First-principles data

Q: What does DFT (PBEsol) give for B1 scandium monoselenide?
A: The a-axis length is 5.393 Å, the theoretical density is 5.248 g/cc, the ⟨dNN⟩ is 2.696 Å and the minimum atomic pair distance r_min is 2.696 Å.
Experiment gives it a = 5.398 Å (NaCl type, 298 K).

Task: estimate the DFT (PBE) result for orthorhombic Sr2Ge [Pnma].
Answer: a-axis length 8.191 Å, b lattice parameter 5.196 Å, unit-cell edge length c 9.666 Å, theoretical density 4.002 g/cc, ⟨dNN⟩ 3.230 Å and minimum atomic pair distance r_min 3.204 Å
As measured, Sr2Ge (Pnma) has a = 8.153, b = 5.166, c = 9.593 Å (diffraction, on the paper's own axes).

Q: What does DFT (r2SCAN) give for Se-site P (P_Se) in tetragonal Pb3SSe2 [I4/mmm, No. 139] (1 in 10)?
A: The a-axis length is 4.305 Å, the unit-cell edge length c is 18.23 Å, the average of the 6 shortest interatomic distances from the doping site is 2.922 Å and the volume change per atom is -1.436 %.

Q: What does DFT (PBE) give for cubic magnesium orthosilicate [Fd-3m, No. 227]?
A: The a-axis length is 8.149 Å.
In experiments on it, a = 8.076 Å (γ (spinel), 300 K, X-ray diffraction).

Task: estimate the rev-vdW-DF2 result for Al substituting for Nb in NbWTe4 [P-6m2] (1 in 4).
Answer: a-axis length 3.595 Å, unit-cell edge length c 14.13 Å, average of the 6 shortest interatomic distances from the doping site 2.851 Å and volume change per atom 1.336 %

Task: estimate the PBE+D3(BJ) result for Zr substituting for Al (next to 2 Br, 1 Cl and 1 P) in Al2PCl2Br [P2/m] (1 in 8).
Answer: a-axis length 6.932 Å, b lattice parameter 3.776 Å, unit-cell edge length c 12.52 Å, average of the 4 shortest interatomic distances from the doping site 2.553 Å and volume change per atom 1.359 %

Q: What does DFT (PBE) give for zinc-blende AlP [F-43m]?
A: The a-axis length is 5.505 Å.
When it is measured, a = 5.46 Å (300 K).

Task: estimate the DFT (PBE) result for a Sn substitutional (Sn_Sb) in monoclinic antimony [C2/m, No. 12] (under -1% of biaxial strain in the (10-10) plane, 12.5% Sn).
Answer: a-axis length 7.552 Å, b lattice parameter 4.335 Å, unit-cell edge length c 4.534 Å, average of the 3 shortest interatomic distances from the doping site 2.997 Å and volume change per atom -1.224 %

Task: estimate the DFT (r2SCAN) result for dolomite CaMgC2O6 [R-3].
Answer: a-axis length 4.817 Å and unit-cell edge length c 15.90 Å
Experimentally, it has a = 4.808, c = 16.01 Å (dolomite, 299 K, X-ray diffraction).

Task: estimate the rev-vdW-DF2 result for As-site Si (Si_As) in trigonal Ge2As2Te5 [P-3m1, No. 164] (12.5% Si).
Answer: a-axis length 4.120 Å, unit-cell edge length c 16.71 Å, average of the 6 shortest interatomic distances from the doping site 2.905 Å and volume change per atom -1.198 %

Task: estimate the DFT (PBEsol) result for a (0001) film of Ni (about 10 Å thick).
Answer: a-axis length 2.447 Å, ⟨dNN⟩ 2.432 Å and out-of-plane distance between the outermost atoms 7.968 Å

Q: What does DFT (PBEsol) give for monoclinic titanium orthosilicate [C2, No. 5]?
A: The a-axis length is 9.160 Å, the b lattice parameter is 5.189 Å, the unit-cell edge length c is 9.151 Å, the theoretical density is 2.138 g/cc, the ⟨dNN⟩ is 1.695 Å and the angle β between the conventional lattice vectors a and c is 91.89 °.